1. Li4NpO5 [I4/m]: BEEF-vdW shear modulus (Hill average) 54.62 GPa, Young's modulus (Hill average) 133.7 GPa, elastic constant C11 139.6 GPa, elastic constant C12 43.83 GPa, elastic constant C13 49.19 GPa, elastic constant C33 165.7 GPa
2. Cr$_2$Te$_3$ (chromium(III) telluride) [R$\bar{3}$]: SevenNet-0 (machine-learned potential) volume 25.2 Å³/atom; vs measured: Cr2Te3 (P-31c): volume 24.27 Å³/atom (diffraction)
3. Lu$_6$In$_2$N [Fm$\bar{3}$m]: DFT (PBEsol) Poisson's ratio (Hill average) 0.235, longitudinal speed of sound in a polycrystal 3.586 km/s, transverse speed of sound in a polycrystal 2.111 km/s, elastic Debye temperature 247.0 K
4. CeRu2As2 [No. 139], -1% equibiaxial strain in (001): DFT (PBEsol) lattice constant a 4.101 Å, lattice constant c 10.32 Å, density 9.416 g/cm³, mean distance to the nearest neighbour 2.566 Å, shortest distance from Ru to its first shell of neighbours 2.412 Å, longest distance from Ru to its first shell of neighbours 2.412 Å; vs measured: unstrained CeRu2As2 (I4/mmm): a = 4.17, c = 10.387 Å (300 K, powder XRD)
5. In$_6$AlSb$_7$ [R3m], +1% uniaxial strain along [0001]: r2SCAN meta-GGA energy relative to the unstrained cell 0.787 meV/atom, uniaxial stress, positive in tension 0.751 GPa
6. BaSr$_2$CaS$_4$ [Cmmm], -1% biaxial strain in the (001) plane: HSE06 hybrid DFT volume 27.3 Å³/atom
7. c-zirconium(IV) nitride [I$\bar{4}$3d]: LDA (VWN) calculated band gap 0.61 eV; vs measured: band gap 1.6 eV (cubic (c-Zr3N4))
8. CdCrF$_6$ [R$\bar{3}$]: r2SCAN-L (remark: doubtful: it includes the strain energy of another functional's geometry) energy of formation -2.50 eV/atom